Simulation summary

When the (0001) surface of Ba3IrC3N3 (P63/m) (5.7 Å film) is calculated with r2SCAN, the average nearest-neighbor distance is 1.766 angstrom, the slab thickness between the outermost nuclei is 2.819 angstrom and the shortest interatomic distance is 1.235 angstrom. We ran PBEsol on Zn incorporated on the B sublattice in BaLiBO3 (P2_1/c, monoclinic) (dopant: Zn, 25%) and found that its total magnetization of the cell is 0.999 μB and its largest single-site spin moment (m_max) is 0.262 μB. We ran r2SCAN on Sc incorporated on the Zr sublattice in ZrHf2C3 (P-1, triclinic) (site fraction 1/4) and found that its unit-cell parameter a is 3.295 angstrom, its unit-cell parameter b is 5.708 angstrom, its c-axis length is 8.716 angstrom, its ⟨d⟩ from the doped site to its 6 NNs is 2.354 angstrom and its ΔV_atom/V_atom is -0.288 %. We ran PBEsol on Al3NiCo2 (Cmmm, orthorhombic) and found that its K0 is 179 GPa. We ran r2SCAN on the (11-20) surface of InCuAg4 (P3m1, trigonal) (8.8 Å thin film) and found that its surface energy is 0.8 J/m2. We ran SevenNet-l3i5 (machine-learned potential) on a neutral F-site vacancy (site 3 of 3) in CsHPtF6 (C2, monoclinic) (36-atom supercell, elemental reference states) and found that its E_form is 2.0 eV. We ran PET-OMat-S (machine-learned potential) on In incorporated on the Ga sublattice in GaPd5P (P4/mmm, tetragonal) (site fraction 1/4) and found that its ΔE_sub is 0.1 eV. When In3PAs2 (Cm) is calculated with B1WC, the calculated largest energy gap near the Fermi level is 0.802 eV and the calculated electronic gap between occupied and empty levels is 0.802 eV. In experiments on In3PAs2 (alloy, F-43m), the band gap is 0.7 eV (0 K, transmission edge and photoluminescence). We ran HSE06 on Ir4Ag2Ni (Cm, monoclinic) and found that its atomic volume is 14 Å³ per atom. When the (11-20) surface of CuMgAs (P3m1, trigonal) (6.2 Å thin film) is calculated with r2SCAN+D3(BJ)-ATM, the VBM depth below vacuum is 4.5 eV. We ran r2SCAN+SOC on the (110) surface of Cu2Nb (I4/mmm, tetragonal) (9.6 Å thin film) and found that its density of electronic states g(E) within roughly 0.2 eV on either side of the Fermi level is 0.716 states/eV per atom. When the (010) surface of Be2MgS3 (Cc, monoclinic) (10.9 Å thin film) is calculated with PBEsol+D3(BJ), the calculated band gap Eg is 3.2 eV. We ran r2SCAN+SOC on neutral antisite Au on the Al sublattice (5-fold site) in Al3AuPd4La2 (P-4m2, tetragonal) (40-atom supercell, elemental reference states) and found that its E_form is 0.1 eV. We ran MS-B86bl on a neutral B vacancy in ScCuB (Cmcm) (30-atom cell, from the pure elements) (remark: doubtful: it includes the strain energy of another functional's geometry) and found that its E_form is 2.5 eV. When Ga5RhZr3 (P-62m, hexagonal) is calculated with PET-OMat-S (machine-learned potential), the Voigt–Reuss–Hill shear modulus is 57.94 GPa, the VRH Young's modulus is 149.3 GPa, the C11 is 171.7 GPa, the C12 is 79.59 GPa, the C13 is 95.55 GPa and the C33 is 176.8 GPa. When a neutral F interstitial in Zn3Cd2MgS6 (Cm, monoclinic) (36-atom supercell, elemental reference states) is calculated with SevenNet-l3i5 (machine-learned potential), the E_form is -2.7 eV. When Mg2Ge (P-62m, hexagonal) is calculated with PBEsol, the atomic volume is 20 Å³ per atom. When the (100) surface of NbAgSe3 (Cmcm, orthorhombic) (6.9 Å thin film) is calculated with HISS (remark: doubtful: this k-mesh is coarse for a metal), the electron affinity is 5.0 eV. When a neutral O-site vacancy (5-fold site) in VCa6O8 (I4/mmm, tetragonal) (supercell of 30 atoms) is calculated with r2SCAN (remark: doubtful: the average over energy may be far from the value at the Fermi level itself, and can even change the other way), the density of electronic states g(E) within roughly 0.4 eV on either side of the Fermi level is 0.141 states/eV per atom. We ran r2SCAN on the (010) surface of IrPdSi2 (P21/m) (7.0 Å film) and found that its density of electronic states g(E) within roughly 0.2 eV on either side of the Fermi level is 0.426 states/eV per atom. We ran GAM on a neutral Ba-site vacancy in ZnCaBaTe3 (Cmcm, orthorhombic) (supercell of 36 atoms) and found that its calculated largest energy gap near the Fermi level is 1.536 eV and its calculated electronic gap between occupied and empty levels is 0.000 eV. When the (110) surface of AgNi2Si (P4/mmm, tetragonal) (9.7 Å thin film) is calculated with HSE06, the WF is 4.6 eV. We ran r2SCAN+rVV10 on Pb incorporated on the Ge sublattice (4-fold site) in IrBaGe3 (I4mm, tetragonal) (site fraction 1/15) and found that its density of electronic states g(E) within roughly 0.4 eV on either side of the Fermi level is 0.382 states/eV per atom. We ran r2SCAN on Cd incorporated on the Zn sublattice (6-fold site) in Zn4NiY (P-6m2, hexagonal) (site fraction 1/24) and found that its ΔE_sub is 0.6 eV. We ran vdW-DF-cx on a neutral Al self-interstitial in AlZn4Ca2Ge3 (P-4m2, tetragonal) (40-atom supercell, elemental reference states) (remark: doubtful: it includes the strain energy of another functional's geometry) and found that its E_form is 2.8 eV. When AgCu2MnSe4 (I-42m) is calculated with HSE06, the largest single-site spin moment (m_max) is 4.064 μB. When the (010) surface of Al2Fe3 (Fdd2, orthorhombic) (12.3 Å thin film) is calculated with PBEsol (remark: doubtful: the cells may differ in a second way, such as a distortion that only some of them made, so their differences needn't come from the stated change), the surface energy is 2.0 J/m2. We ran PET-OMat-S (machine-learned potential) on Mn incorporated on the Co sublattice in Co4IrNb (F-43m, cubic) (site fraction 1/16) and found that its ΔE_sub is 0.0 eV. When Ru substituting for Cu in CuPN2 (I-42d) (25% Ru) is calculated with r2SCAN, the unit-cell parameter a is 4.555 angstrom, the c-axis length is 7.564 angstrom, the ⟨d⟩ from the doped site to its 4 NNs is 2.204 angstrom and the ΔV_atom/V_atom is 2.468 %. When ZnRu4Ti5 (P4/mmm, tetragonal) is calculated with PET-OMat-S (machine-learned potential), the atomic volume is 15 Å³ per atom. We ran HISS on Cd2SSe (Pmmn, orthorhombic) and found that its calculated direct gap Eg,dir is 1.159 eV. When the (100) surface of NiLaSiN (P4/nmm, tetragonal) (9.5 Å thin film) is calculated with HSE06 (remark: doubtful: it includes the strain energy of another functional's geometry), the surface energy is 1.5 J/m2.